First-principles data

compound & space group & case & theory & cell volume per atom [Å^3/atom] & expt. \\
\hline
Rb2AgCeCl6 & Fm-3m & - & r²SCAN+rVV10 & 31.2 & - \\
bismoclite (bismuth oxychloride) & - & - & hybrid DFT (HSE06) & 19.9 & volume = 18.59 Å³/atom (diffraction) \\
tetragonal KCaBi & P4/nmm & - & r²SCAN+rVV10 & 40.0 & - \\
trigonal YZnGa & P3̄m1 & - & DFT (r2SCAN) & 20.1 & - \\
Ba4Sn3 & I-43d & - & r²SCAN+rVV10 & 41.4 & - \\
beta-bismuth monoiodide & C2/m & - & rev-vdW-DF2 & 40.6 & volume = 39.78 Å³/atom (diffraction) \\
cubic PaRe₂ & Fd3̄m & - & DFT (r2SCAN) & 18.6 & - \\
hexagonal CaCu & P6₃/mmc & no spin & DFT (r2SCAN) & 26.6 & - \\
orthorhombic SrCa₂Pt & Cmcm & - & DFT (r2SCAN) & 33.0 & - \\
Sr2Mg2Rh & P21/m & - & DFT-PBEsol & 30.2 & - \\
ZnPt(CN)4 & P-42m & - & DFT (r2SCAN) & 16.1 & - \\
tetragonal LaCoGe & P4/nmm & - & DFT (r2SCAN) & 20.9 & volume = 20.60 Å³/atom (diffraction) \\
monoclinic Pb₂SnIF₅ & Cm & - & r²SCAN+rVV10 & 19.2 & - \\
triclinic Hg₂GeF₆ & P1̄ & - & DFT (r2SCAN) & 16.7 & - \\
L12 Cu₃Au & Pm3̄m & - & DFT (r2SCAN) & 13.0 & volume = 13.08 Å³/atom (diffraction) \\
rhombohedral TiTaRu₂ & R3̄m & - & DFT (r2SCAN) & 15.1 & - \\
rhombohedral AgZnAlO₃ & R3m & - & DFT (r2SCAN) & 11.3 & - \\
tetragonal LiBa₂YPb₂ & P4̄m2 & - & DFT-PBE & 36.2 & - \\
MgTa3C4 & Pm-3m & - & DFT (r2SCAN) & 11.0 & - \\
tetragonal Ca₃Mg₅Pd₂ & P4/mbm & - & DFT (r2SCAN) & 24.5 & - \\
rhombohedral Zn₂In(BO₃)Br₂ & R32 & - & DFT (r2SCAN) & 22.8 & - \\
BaZn2 & P6/mmm & - & r²SCAN+rVV10 & 27.6 & - \\
orthorhombic scandium chloride (ScCl₃) & Immm & - & DFT (r2SCAN) & 26.1 & ScCl3 (R-3): volume = 26.11 Å³/atom (293 K, diffraction) \\
rhombohedral TlSbO₃ & R3̄ & - & hybrid DFT (HSE06) & 20.5 & TlSbO3 (P6322): volume = 17.40 Å³/atom (diffraction) \\
Te3I4Br4 & C2/m & - & optB86b-vdW & 38.3 & - \\
monoclinic PdTa₂S₆ & C2/m & - & r²SCAN+rVV10 & 20.2 & volume = 19.25 Å³/atom (diffraction) \\
TlCu2S2 & I4/mmm & - & DFT (r2SCAN) & 19.2 & volume = 19.09 Å³/atom (diffraction) \\
cubic LiNiBeSi & F4̄3m & - & DFT (r2SCAN) & 10.1 & - \\
orthorhombic SbO₂(OH) & Fdd2 & - & DFT (r2SCAN) & 14.0 & - \\
monoclinic ScCO₃(OH) & C2/m & - & r²SCAN+D4 & 12.3 & - \\
monoclinic PtP₂S₇ & C2 & - & rev-vdW-DF2 & 24.8 & - \\
monoclinic K₂YScO₄ & P2/m & - & DFT (r2SCAN) & 14.8 & - \\